Compound  Space group  Case  Method  Result  experimental value
Sr3TaO5  P-3  -  r2SCAN  formation energy -3.03 eV/atom  -
ZnSc2S4  Imma  -  r2SCAN  magnetic moment 0.00 μB/atom  -
CoNiGe  P63/mmc  -  r2SCAN  formation energy -0.07 eV/atom  -
cuprite-type Ag2O  -  -  r2SCAN+rVV10  volume 17.6 Å³/atom  volume 17.98 Å³/atom (diffraction)
LiCuMgCrO4  P2/m  -  r2SCAN+U  formation energy -2.13 eV/atom  -
MnV3O6  P1  -  r2SCAN+U  density 4.91 g/cm³  -
KMo3Si2O9  Ama2  -  HSE06  calculated band gap 2.31 eV  -
BaSb2Te4  P21/c  (110) surface  r2SCAN  surface energy 0.24 J/m2  -
Ru2FeAl  Fm-3m  -  r2SCAN  volume 13.1 Å³/atom  -
CuP3Se2S6  P21212  -  TASK  calculated excess of the least direct gap over the band gap in TASK 0.07 eV  -
Zn3Mn5O8  I-43m  -  r2SCAN+U  bulk modulus 129 GPa  -
Ir2FeGa  P4/mcc  -  r2SCAN  bulk modulus 253 GPa  -
VOs2  I41/amd  -  r2SCAN  volume 13.9 Å³/atom  -
AlTiN  R-3m  -  r2SCAN  density 4.31 g/cm³; cohesive energy 5.61 eV/atom; states at Fermi level 0.382 per eV per atom  -
Mn3Al2B  P4132  -  r2SCAN  magnetic moment 1.29 μB/atom  -
Co3Ni4H3  R-3m  double counting: fixed, bands: r2scan, kelvin: 600  r2SCAN+DMFT at 600 K with a fixed double counting  magnetic ions' share of the states at the poorer edge of the gap by DMFT, taken as 0 if there is no gap or a wide band sets it 0.00 %  -
Fe2Pd3CuAl6  Immm  (100) facet  r2SCAN  work function 4.79 eV  -
W2MnCoB2  Pmn21  -  r2SCAN  volume 10.4 Å³/atom  -
Ni2VSb  P63/mmc  -  r2SCAN  largest atomic moment 1.87 μB; magnetisation 0.00 T; size of the spin polarisation at Fermi level 0.00 %; lead of parallel spins over the best other order -132 meV per magnetic atom  -
CoGaNbS4  P-3m1  -  r2SCAN+rVV10  volume 18.5 Å³/atom  -
Ba3BiSnO4  C2/m  -  r2SCAN  volume 21.1 Å³/atom  -
CoGa2Se3  P-1  -  r2SCAN+rVV10  formation energy -0.49 eV/atom  -
Ca2Pd2Te  R-3m  -  r2SCAN  magnetic moment 0.00 μB/atom  -
BiAuO2  P21/m  -  r2SCAN  magnetic moment 0.00 μB/atom  -